Simulation summary

* ZnIn₂SnP₄ [I-4]: the study of doping limits (r2SCAN+rVV10, against HSE06's band edges) VBM-referenced Fermi energy at the hole-doping limit 0.33 eV, n-type doping limit (E_CBM − E_F) 0.23 eV, doping limit (lesser of n-type and p-type) 0.23 eV
* alpha-PbAlO(BO₃), neutral O vacancy (V_O), O-rich: DFT (r2SCAN) E_form 5.92 eV
* Hf2TiN3 [I4/mmm], interstitial O: DFT (r2SCAN) lattice volume expansion due to a single oxygen interstitial 11.1 Å^3, change in total magnetization of the cell upon insertion of one O atom 0.00 μB
* La₂InTe [Cmcm], neutral In vacancy (V_In): r2SCAN+rVV10 net moment change per monovacancy (ΔM_vac) 0.00 μB
* Ca₂Pt₂Sn₃ [Cmcm]: r2SCAN+rVV10 magnetization M 0.00 Bohr magnetons per atom
* brannerite-type MnV2O6 [C2/m]: r2SCAN+U E_f -2.33 eV atom⁻¹; vs experiment: formation enthalpy = -477.9 kcal/mol (powder, 298.15 K, from the elements, solution calorimetry)
* Sr₂Zn₃ [Cmcm]: DFT (r2SCAN) cell volume per atom 27.7 Å³ per atom
* cesium aluminate [Fd-3m], (111) slab: the study of a molecule's splitting in DFT (r2SCAN, on a path from the gas that only a learned potential relaxed) (remark: on (111)) H₂ dissociation barrier starting from the gas-phase molecule at the r2SCAN level 0 eV
* TlLuS₂ [R-3m]: DFT (r2SCAN) cell volume per atom 25.1 Å³ per atom
* Ba8Nb7O24 [P3m1], neutral O vacancy: DFT (r2SCAN) net moment change per monovacancy (ΔM_vac) 0.94 μB
* Tb3Cu4Ge4 [Immm]: DFT (r2SCAN) shear modulus 74 GPa, elastic modulus (E) 180 GPa
* Ag₁₈Bi₅IrSe₁₈ [P1]: r2SCAN+rVV10 magnetization M 0.00 Bohr magnetons per atom
* Be₁₅CdGe₁₆P₃₂ [P-4]: hybrid DFT (HSE06) density 3.52 g cm⁻³, decomposition energy (negative if stable) 11 meV/atom
* tin ditelluride [I4/mcm], (112) slab: r2SCAN+rVV10 E_surf 0.26 J m⁻²
* HfTi₂N₄ [Cmcm], interstitial Al (Alᵢ): DFT (r2SCAN) Al–host binding energy for a single guest atom 1.85 eV, intercalation voltage for one added Al atom 0.62 V, lattice volume expansion due to a single aluminum interstitial 12.3 Å^3, change in total magnetization of the cell upon insertion of one Al atom 0.00 μB
* Cu₁₆Hg₇OsSi₈Te₂₄S₈ [Cm], (111) slab: r2SCAN+rVV10 E_surf 0.46 J m⁻²
* Zn12Ge5O20(CO4) [P1], (1-10) surface: DFT (r2SCAN) E_surf 0.86 J m⁻²
* Bi₅S₇ [C2/m]: DFT (r2SCAN) cell volume per atom 26.4 Å³ per atom
* AgCu₈B₈C₃₁N₃₂ [Cm]: r2SCANh (remark: the magnetic order is undecided) magnetization M 0.01 Bohr magnetons per atom
* MnCuGa [Imma]: a learned potential, on slabs that it relaxed and DFT didn't area-weighted surface energy of the Wulff shape (MLIP-relaxed slabs, no DFT relaxation) 1.45 J m⁻², relative area of the predominant {hkl} family on the equilibrium crystal shape (ECS), from MLIP-optimized slabs without DFT reoptimization 29 %, Wulff shape flatness (MLIP-relaxed slabs, no DFT relaxation) 1.208, elongation of the equilibrium crystal shape from slabs relaxed with a machine-learned potential rather than DFT 1.01, Wulff shape sphericity (MLIP-relaxed slabs, no DFT relaxation) 0.97
* Ca₃Pt₈Hg [R3m]: r2SCAN+rVV10 bulk modulus B_0 160 GPa
* Sc₆TcPd₅ [Cmmm], (132) slab: DFT (r2SCAN) E_surf 1.47 J m⁻²
* KTi₄S₈ [R-3m]: DFT (r2SCAN) E_f -1.60 eV atom⁻¹
* BiInTe [C2/m]: r2SCAN+rVV10 E_f -0.28 eV atom⁻¹
* CdRuTe4 [P2/m], (100) surface: DFT (r2SCAN) E_surf 0.31 J m⁻²
* stannite Cu₂HgGeTe₄, (001) slab: DFT (r2SCAN) VBM depth below vacuum 4.77 eV
* xilingolite (Pb₃Bi₂S₆): hybrid DFT (HSE06) computed band gap 1.01 eV
* Ca2Sn3O8 [C2/m]: hybrid DFT (HSE06) N_v*K* (electrons, HSE06) 1, HSE06 electron effective mass along the lightest direction 0.33 m_e, maximum eigenvalue of the electron effective mass tensor at the HSE06 level 0.45 m_e, assured electron complexity factor (HSE06) 1, assured HSE06 electron DOS effective mass 0.38 m_e, HSE06 minimum same-k energy spacing from the lowest conduction band to the next near the conduction band minimum (up to 5 eV) 3.46 eV
* ordered Cd₀.₇₅Zn₀.₂₅S [P-43m]: r2SCAN+rVV10 cell volume per atom 23.4 Å³ per atom
* HfZr₃N [Pmn2₁], (010) slab: DFT (r2SCAN) ΔE_F* (r2SCAN) -3.112 eV
* CaHf(BO₃)₂ [R-3], (01-12) slab: DFT (r2SCAN) VBM depth below vacuum 7.80 eV
* 1T-chromium ditelluride: vdW-DF-cx (remark: the magnetic order is undecided) maximum on-site magnetic moment 2.65 μB, μ_0M_s 0.38 T, abs((N_↑ − N_↓)/(N_↑ + N_↓)) at E_F 48 %, energy change from FM to the most stable non-FM ordering 4 meV per magnetic atom; vs experiment: saturation moment per atom = 0.5667 μB